Calculated properties

| compound | symmetry | case | functional | result | measured |
|---|---|---|---|---|---|
| RuPt8 | P4/nmm | - | DFT-r2SCAN | mass density 20.32 g cm⁻³; energy relative to competing phases 6 meV atom⁻¹; E_coh 5.75 eV/atom; N(EF) 1.60 per eV per atom | - |
| Zr6Ru4In3 | I4/mmm | - | DFT-PBEsol | calculated band-gap energy 0.00 eV | - |
| monoclinic SrB2O3F2 | P2_1/c | - | DFT-HSE06 | calculated smallest direct band-gap energy Eg,dir 9.67 eV; calculated band gap with SOC 9.12 eV | - |
| Zr3Ni | Cmcm | - | DFT-r2SCAN | magnetic moment 0.00 μ_B/atom | - |
| monoclinic RbZnHTe | P2_1/m | - | r2SCAN+rVV10 | average volume per atom 29.5 Å3/atom | - |
| tetragonal Ag3VS4 | I-42m | - | r2SCAN+rVV10, harmonic | r2SCAN-calculated lowest optical vibrational frequency at Γ (minus sign for imaginary modes) 16 cm-1; ω_max(Γ) (r2SCAN, no LO-TO splitting) 445 cm-1; lowest r2SCAN vibrational frequency among modes that double the unit cell (negative for an imaginary mode) 3 cm-1; largest imaginary phonon frequency (r2SCAN, given as negative, 0 if none) 0 cm-1; maximum phonon frequency (r2SCAN) 481 cm-1; average phonon frequency (r2SCAN) 184 cm-1 | - |
| monoclinic GaAlO3 | P2_1/m | - | DFT-HSE06 | calculated band-gap energy 4.93 eV | GaAlO3 (alloy, R-3c): band gap = 6.45 eV (film, XPS energy-loss onset) |
| monoclinic CeCoGa | C2/m | (31-1) surface, spin-restricted | DFT-PBEsol | work function 3.37 eV | - |
| trigonal ordered CuIn0.5Ga0.5O2 | P-3m1 | - | DFT-r2SCAN | average volume per atom 12.3 Å3/atom | - |
| orthorhombic Ba3SbN | Cmcm | - | DFT-r2SCAN | calculated smallest direct band-gap energy Eg,dir 0.49 eV | - |
| SrScHf2N4 | R-3m | - | DFT-PBEsol | mass density 9.04 g cm⁻³; energy relative to competing phases -4 meV atom⁻¹; N(EF) 0.16 per eV per atom | - |
| La6Sc4Al5BO24 | I-4c2 | - | an estimate of Ce³⁺'s light (r2SCAN+U ΔSCF and a learned potential's force constants) | estimated Stokes shift of the Ce³⁺ emission 0.44 eV; predicted full width at half maximum of each of the two Ce³⁺ emission sub-bands at room temperature 291 meV | - |
| tetragonal MgNiO2 | I4_1/amd | - | DFT-HSE06 | calculated band-gap energy 5.01 eV | - |
| trigonal Zr4VMo12SbO48 | P3 | - | r2SCAN+rVV10 | mass density 4.17 g cm⁻³; energy relative to competing phases 57 meV atom⁻¹; E_coh 6.00 eV/atom | - |
| monoclinic SiS2 | P2_1/c | - | r2SCAN+rVV10 | magnetic moment 0.00 μ_B/atom | - |
| triclinic CaBi7V8O32 | P1 | - | DFT-HSE06 | calculated band gap with SOC 1.28 eV | - |
| cubic ZrZn4 | Fm-3m | - | revTPSS | magnetic moment 0.00 μ_B/atom | - |
| triclinic Sr10CoFe4Mo5O30 | P-1 | - | r2SCAN+U | average volume per atom 12.5 Å3/atom | - |
| orthorhombic TiTaMo4 | Cmmm | - | DFT-r2SCAN | bulk elastic modulus 229 GPa | - |
| monoclinic NaInSn2Se2S4 | C2/m | - | r2SCAN+rVV10 | average volume per atom 25.1 Å3/atom | - |
| tetragonal LaTh2Sc | P4/mmm | - | DFT-r2SCAN | enthalpy of formation 0.09 eV/atom | - |
| rhombohedral BaLa2O4 | R-3m | (01-15) surface | r2SCAN+U | surface energy 0.61 J m⁻² | - |
| trigonal Ca3PbSnAs2Se2 | P-3m1 | - | r2SCAN+rVV10 | modulus of rigidity (G) 32 GPa; tensile modulus 77 GPa | - |
| orthorhombic Ga4As2O9 | Pmna | - | DFT-r2SCAN | magnetic moment 0.00 μ_B/atom | - |